DFT results

## Ag2HfS2Se (C2/m)
HSE06 hybrid DFT results
calculated min. direct gap: 2.038 eV

## C9H8ClNO3 (P-1, no. 2)
DFT-LDA results
remark: doubtful
hole effective mass (harmonic mean over directions): 5.428 m0

## HfTiCr4 (Pmma), -3% uniaxial strain along [100]
HSE06 hybrid DFT results
calculated E_gap: 0.00 eV

## gold cobalt tin sulfide Au4CoSn2S7 (C2, no. 5)
optB86b-vdW results
remark: not the ground state
calculated E_gap: 0.59 eV

## CsCl-type TiCu
DFT (PBEsol) results
magnetic moment per atom: 0.41 μB/atom

## Ta-Co compound Ta7Co (Im-3m, no. 229), on the lattice of V7Co
r²SCAN+rVV10 results
DOS within ~0.2 eV of EF: 0.585 states/eV per atom
spin polarization ratio near the Fermi energy: 5.75 %
max. atomic spin moment ms: 0.471 Bohr magnetons

## Heusler Ni2CuSn, +3% uniaxial strain along [110]
SOGGA11 results
calculated E_gap: 0.00 eV

## MnSe (P63/mmc), on the lattice of MnTe
DFT (PBEsol) results
max. atomic spin moment ms: 4.057 Bohr magnetons

## Li2ZnBr2I2 (P1, no. 1)
DFT-LDA results
calculated min. direct gap: 3.216 eV

## Na6Si2O7 (P2/c, no. 13), -1% biaxial strain in the (001) plane
DFT (PBEsol) results
E(ε) − E(0): 0.606 meV per atom
mean in-plane stress σ∥ (positive = tensile): -0.668 GPa

## CrB-type VB (Cmcm, no. 63), -1.5% uniaxial strain along [100]
r2SCAN meta-GGA results
volume: 8.9 Å3/atom
observed: unstrained VB (Cmcm): volume 9.43 Å³/atom (diffraction)

## Ti-W compound Ti4W5 (P-3m1, no. 164), +2% biaxial strain in the (10-10) plane
TM results
DOS within ~0.2 eV of EF: 1.363 states/eV per atom

## Co-Pd-Pt-Ni compound Co2PdPtNi8 (C2/m, no. 12)
DFT-LDA results
remark: doubtful: it includes the strain energy of another functional's geometry
ΔHf: 0.03 eV/atom

## copper mercury lead sulfide Cu2HgPbS4 (I-42m, no. 121)
DFT (PBEsol) results
DOS within ~0.2 eV of EF: 0.263 states/eV per atom

## MgPb3Se2Te2 (R3m, no. 160), -3% biaxial strain in the (10-10) plane
HSE06 hybrid DFT results
volume: 29.2 Å3/atom

## Bi2SO5 (P1, no. 1)
DFT (PBEsol) results
average electron effective mass: 0.69 m0

## Ta2MoS2Se4 (P3m1, no. 156)
HSE06+D3(BJ) results
remark: doubtful: it includes the strain energy of another functional's geometry
ΔHf: -0.89 eV/atom

## ZnGaAsS (R3m, no. 160), -0.8% biaxial strain in the (0001) plane
r2SCAN meta-GGA results
E(ε) − E(0): 1.442 meV per atom
mean in-plane stress σ∥ (positive = tensile): -1.375 GPa

## Sc-Zr-Ag compound Sc4ZrAg (P4/mmm, no. 123)
mBEEF results
DOS within ~0.2 eV of EF: 1.327 states/eV per atom

## lead zirconium tin oxide Pb2ZrSnO6 (Pmm2, no. 25)
WC results
ΔHf: -2.03 eV/atom

## BaMg2AsBi (Cm, no. 8), Cm order with 61% unlike pairs
DFT (PBEsol) results
remark: doubtful
average electron effective mass: 0.34 m0

## hafnium zirconium nickel arsenide Hf2ZrNi4As4 (I-42m, no. 121), on the lattice of Hf2ZrNi4Sb4
r2SCAN meta-GGA results
calculated min. direct gap: 0.945 eV

## MnAg3 (Pm-3m)
DFT (PBEsol) results
remark: not the ground state
B0: 112 GPa

## Co-Ni-Al compound Co2NiAl5 (I4mm, no. 107), -1.2% uniaxial strain along [100]
r2SCAN meta-GGA results
lattice constant c: 12.61 Å
calculated density: 5.239 g/cm^3
nearest-neighbor distance averaged over all atoms: 2.476 Å
shortest Co–neighbor distance in the first coordination shell: 2.434 Å
d_max from Co to its first coordination shell: 3.203 Å
average strain perpendicular to the loading direction: 0.613 %